With PBE, we obtain for Hg3S2Te in P3m1, #156 an elastic constant C44 of 11.41 GPa, a Poisson's ratio (Hill average) of 0.358, a longitudinal speed of sound in a polycrystal of 2.865 km/s, a transverse speed of sound in a polycrystal of 1.346 km/s and an elastic Debye temperature of 145.1 K.
With PET-OMat-S (machine-learned potential), we obtain for CuSnTeSe in R3m an elastic constant C44 of 21.69 GPa, a Poisson's ratio (Hill average) of 0.359, a longitudinal speed of sound in a polycrystal of 3.467 km/s, a transverse speed of sound in a polycrystal of 1.624 km/s and an elastic Debye temperature of 189.9 K.
Calculations on VLi7O6 in R3, #146 with PET-OMat-S (machine-learned potential) yield an elastic constant C44 of 71.69 GPa, a Poisson's ratio (Hill average) of 0.257, a longitudinal speed of sound in a polycrystal of 7.977 km/s, a transverse speed of sound in a polycrystal of 4.564 km/s and an elastic Debye temperature of 729.9 K.
Calculations on titanium monoarsenide (TiAs) in Fm-3m, #225 with PBEsol yield an elastic constant C44 of 41.28 GPa.
With LDA, we obtain for AsAlNP in R3m, #160 an elastic constant C44 of 54.29 GPa.
With PET-OMAD-S+D3(BJ) (machine-learned potential), we obtain for ZnCd2Br6 in P-3m1, #164 an elastic constant C44 of 8.78 GPa and a Poisson's ratio (Hill average) of 0.295.
Experimentally, Mo (Im-3m) has a C44 of 109 GPa (body-centered cubic, quoted earlier experiment), a Poisson's ratio of 0.293 (fiber), a longitudinal speed of sound of 6.44 km/s (polycrystal), a transverse speed of sound of 3.47 km/s (ultrasonic) and a Debye temperature of 450 K (bcc). With LAK, we obtain for Mo in Im-3m an elastic constant C44 of 92.23 GPa, a Poisson's ratio (Hill average) of 0.299, a longitudinal speed of sound in a polycrystal of 6.360 km/s, a transverse speed of sound in a polycrystal of 3.402 km/s and an elastic Debye temperature of 446.0 K.
With PBEsol, we obtain for LuCdSn in F-43m an elastic constant C44 of 8.57 GPa, a Drude plasma energy (mean over directions) of 5.117 eV, a resistivity times mean free path, ρλ (mean over directions) of 12.32 10⁻¹⁶ Ω m², a Poisson's ratio (Hill average) of 0.426, a longitudinal speed of sound in a polycrystal of 2.800 km/s and a transverse speed of sound in a polycrystal of 1.002 km/s.
Calculations on VPbO2Se in P4/mmm, #123 with PET-OMat-S (machine-learned potential) yield an elastic constant C44 of 25.32 GPa.
Calculations on SnCdCa2S4 in P4/mmm, #123 with PET-OMAD-S (machine-learned potential) yield an elastic constant C44 of 20.63 GPa, a Poisson's ratio (Hill average) of 0.278, a longitudinal speed of sound in a polycrystal of 5.059 km/s, a transverse speed of sound in a polycrystal of 2.805 km/s and an elastic Debye temperature of 332.0 K.
With r2SCAN, we obtain for NaTl-type LiCd in Fd-3m an elastic constant C44 of 36.25 GPa and a Poisson's ratio (Hill average) of 0.298.
With MACE-MPA-0 (machine-learned potential), we obtain for Mg2GeZnO4 in P4/mmm, #123 an elastic constant C44 of 59.28 GPa, a Poisson's ratio (Hill average) of 0.336, a longitudinal speed of sound in a polycrystal of 6.529 km/s, a transverse speed of sound in a polycrystal of 3.245 km/s and an elastic Debye temperature of 488.2 K.